DFT results

CuHg2InSe4 [I-42m] / HSE / average volume per atom 27.1 Å3/atom
orthorhombic GaLiO2 [Pna21] / r²SCAN+rVV10 / average volume per atom 10.6 Å3/atom; vs observed: volume 10.75 Å³/atom (diffraction)
monoclinic TiS3 [P21/m] / HSE06+D3 / average volume per atom 17.4 Å3/atom; vs observed: volume 18.12 Å³/atom (293 K, diffraction)
TiNi15Si24 [P3m1] / r²SCAN / average volume per atom 13.2 Å3/atom
YMg4Pd [Cmcm] / r²SCAN+rVV10 / average volume per atom 22.5 Å3/atom
Ag4TeSe5 [P-1] / r²SCAN+rVV10 / average volume per atom 24.1 Å3/atom
Ag2HgSiSe3S [Cm] / r²SCAN+rVV10 / average volume per atom 24.2 Å3/atom
monoclinic In2Ti5 [C2/m] / r²SCAN / average volume per atom 18.5 Å3/atom
rhombohedral Bi2SeS2 [R-3m] / r²SCAN+rVV10 / average volume per atom 27.1 Å3/atom
monoclinic AlSc23Ba24O60 [Pm] / r²SCAN / average volume per atom 15.6 Å3/atom
FeB-type TiSi [Pnma] / r²SCAN+rVV10 / average volume per atom 14.7 Å3/atom
tetragonal Pt2CuS4 [I41/amd] / HSE / average volume per atom 17.7 Å3/atom
monoclinic Zn3SeS2 [Cc] / r²SCAN+rVV10 / average volume per atom 20.3 Å3/atom
BaAl2Ti2O8 [C2/c] / r²SCAN / average volume per atom 16.1 Å3/atom
Al4C2SeS [I-4] / r²SCAN / average volume per atom 15.8 Å3/atom
BiMoO4 [Cmcm] / r²SCAN+rVV10 / average volume per atom 13.4 Å3/atom